First-principles data

formula & space group & functional & result & lab value \\
\hline
hcp Os & - & HSE06+D3 & atomic volume 13.5 Å³ per atom & volume 13.98 Å³/atom (diffraction) \\
orthorhombic bixbyite Mn$_2$O$_3$ & - & r²SCAN+rVV10 & atomic volume 10.3 Å³ per atom & volume 10.43 Å³/atom (diffraction) \\
BaEr2ZnO5 & Pnma & r²SCAN0 & ion-clamped dielectric constant 3.79 & - \\
AlB2-type ZrB2 & P6/mmm & r²SCAN0 & atomic volume 10.2 Å³ per atom & volume 10.18 Å³/atom (diffraction) \\